[PBE] T-lanthanum cuprate (I4/mmm, no. 139), +1% biaxial strain in the (001) plane: lattice strain Δd/d_0 of the (001) planes = -0.820 %
[r2SCAN] hexagonal InAlO3 (P6_3/mmc, no. 194): mean high-frequency relative permittivity = 3.636, n_∞ (orientational average) = 1.907, birefringence n_∥ − n_⊥ relative to the optic axis = -0.063
[LDA] rhombohedral ordered Al0.5Ga1.5O3 (R3, no. 146), -1.5% biaxial strain in the (0001) plane: average electron effective mass = 0.30 m₀
[LDA] trigonal SiSSe (P3m1, no. 156), on the lattice of GeSSe: theoretical electronic band gap = 0.45 eV
[r2SCAN] α-tantalum, -2% biaxial strain in the (001) plane: mean density of states in a window of roughly ±0.2 eV centred on E_F = 1.268 states/eV per atom, Fermi velocity averaged over the Fermi surface = 6.119 10⁵ m/s
[LDA] Ta2O5 (Cmmm): theoretical smallest direct gap = 2.675 eV; vs experiment: Ta2O5 (Amm2): band gap 4.0 eV (powder, diffuse reflectance)
[PET-OMAD-S (machine-learned potential)] rhombohedral ordered Si0.5Sn0.5 (R3m, no. 160): formation energy per atom = 0.14 eV/atom
[PBEsol] ordered GaSe0.5S0.5, sheet, +1% biaxial strain in its plane (remark: doubtful): EA = 4.11 eV
[PBE] rock-salt calcium selenide: average electron effective mass = 0.41 m₀
[r2SCAN] tetragonal ScCuCr2S4 (P4/mmm, no. 123): lattice parameter a = 4.471 angstrom, lattice constant c = 6.671 angstrom, crystal density = 4.244 g cm⁻³, nearest-neighbor distance averaged over all atoms = 2.335 angstrom, shortest center-to-vertex distance in the S coordination polyhedron = 2.346 angstrom, first-shell S bond distance (max.) = 2.346 angstrom
[MACE-MPA-0 (machine-learned potential)] orthorhombic NaBiZr2O6 (Amm2, no. 38) (remark: without LO-TO splitting): highest-frequency Γ mode without LO–TO splitting = 763 cm^-1
[PBEsol] CoSe (P63/mmc): atomic volume = 13.9 Å³ per atom; vs experiment: volume 15.12 Å³/atom (diffraction)
[r2SCAN] L12 MnNi3 (Pm-3m, no. 221), +1% biaxial strain in the (111) plane: DOS at the Fermi level = 0.423 states/eV per atom, Fermi velocity averaged over the Fermi surface = 4.602 10⁵ m/s, spin polarization around the Fermi energy = -26.06 %, largest on-site spin moment = 3.491 Bohr magnetons; vs experiment: unstrained MnNi3 (Pm-3m): ordered moment 3.18 μB (powder, for Mn, ordered, W = 0.905, neutron diffraction)
[GFN1-xTB (tight binding)] pseudobrookite magnesium dititanate: atomic volume = 9.9 Å³ per atom; vs experiment: volume 11.37 Å³/atom (diffraction)
[rigid-ion Morse (force field)] orthorhombic calcium orthostannate (Pbam, no. 55), +1.2% shear strain between [100] and [010]: E_strained − E_unstrained = 0.456 meV atom⁻¹, shearing stress (τ) = 0.925 GPa
[r2SCAN] La2Mn2N3Cl3 (P-6m2), on the lattice of In2Mn2N3Cl3: total magnetic moment per atom = 0.70 μB per atom